With PBEsol, we obtain for IrCu7 (P4/mmm) ([100]–[001] shear strain: +5.4%) a DOS within ~0.2 eV of EF of 0.461 states/eV per atom, an elastic strain energy of 10.77 meV atom⁻¹ and a shearing stress of 5.459 GPa.

With HSE06, we obtain for InMnVF6 (P312) (-2.4% uniaxial strain parallel to [11-20]) a largest on-site spin moment of 4.644 Bohr magnetons.

Calculations on YbBr2 (Pnnm) with HSE06 (remark: doubtful: two programs disagree under PBEsol) yield a unit-cell parameter a of 6.602 Å, a b lattice parameter of 6.864 Å and a mean nearest-neighbour (NN) spacing of 2.875 Å. When it is measured, a = 6.63, b = 6.93, c = 4.37 Å (diffraction, on the paper's own axes).

With MS-B86bl, we obtain for CuAsSe4 (C2/c) (remark: doubtful: it includes the strain energy of another functional's geometry) a ΔEf of 0.10 eV/atom.

With PBEsol, we obtain for Au2AgIn2Sn (R3m) ((0001) biaxial strain, ε = -1.2%) an average volume per atom of 22.3 Å^3/atom.

With PBEsol, we obtain for NbNiAs (P-62m) an average volume per atom of 13.9 Å^3/atom.

With PBEsol, we obtain for Na5InF8 (I-4) an energy relative to the R-3m phase of 21.93 meV atom⁻¹.

With MACE-MPA-0 (machine-learned potential), we obtain for TiWAl6 (C2/m) (-0.5% uniaxial strain parallel to [100]) an elastic strain energy of 0.311 meV atom⁻¹ and a σ (uniaxial, tension positive) of -1.330 GPa.

Calculations on SiP (R-3m) with r2SCAN+D3(BJ) yield a unit-cell parameter a of 3.516 Å, a c-axis length of 22.62 Å, a calculated density of 2.430 g/cm³ and a mean nearest-neighbour (NN) spacing of 2.255 Å. In experiments on SiP (Cmc21), the density is 2.4 g/cm³ (powder).

Calculations on Sn6Se5S (P-62m) with r2SCAN yield a ΔEf of -0.33 eV/atom.

With r2SCAN, we obtain for Ru3Rh2NiAl2 (P4/mmm) a computed VBM–CBM gap of 0.00 eV.

Calculations on rock-salt CdO with rev-vdW-DF2 yield an average volume per atom of 13.3 Å^3/atom. As measured, CdO (Fm-3m) has a volume of 12.94 Å³/atom (diffraction).